DFT results

crystal  symmetry  case  theory  result  lab value
Ti<sub>3</sub>Pt<sub>4</sub>Bi<sub>4</sub>  I-42m, no. 121  -  hybrid DFT (HSE06)  theoretical min. direct gap 1.505 eV  -
Pb<sub>4</sub>SnSe<sub>3</sub>Te<sub>2</sub>  R-3m, no. 166  -  PBE0  theoretical min. direct gap 1.253 eV  -
Bi<sub>2</sub>Se<sub>3</sub> (bismuth triselenide)  P31c, no. 159  under biaxial strain of +2% in the (10-10) plane  revM06  theoretical min. direct gap 2.703 eV  unstrained Bi2Se3 (tetradymite, R-3m): band gap 0.27 eV (298 K)
AgCd2InSe4  I-42m  -  HSE12s  theoretical min. direct gap 1.318 eV  -
BaCrO<sub>4</sub> (barium chromate(VI))  I4<sub>1</sub>/a, no. 88  uniaxial strain ∥ [100]: -1.5%  PBEsol+U  theoretical min. direct gap 2.725 eV  unstrained BaCrO4 (Pnma): band gap 2.63 eV (powder, UV-visible diffuse reflectance)
LuScCu2O2Se2  P4mm  at 5 GPa  LC-ωPBE  theoretical min. direct gap 7.348 eV  -
Zr<sub>2</sub>TiS<sub>4</sub>Se<sub>2</sub>  P3m1, no. 156  uniaxial strain ∥ [11-20]: +3%  N12-SX  theoretical min. direct gap 0.705 eV  -
BiNS<sub>2</sub>F<sub>6</sub>  Cmmm, no. 65  sheared by +2.25% between the [100] and [010] axes  HSE06+D3  theoretical min. direct gap 3.055 eV; strain energy per atom 0.171 meV/atom; shear stress τ 0.042 GPa  -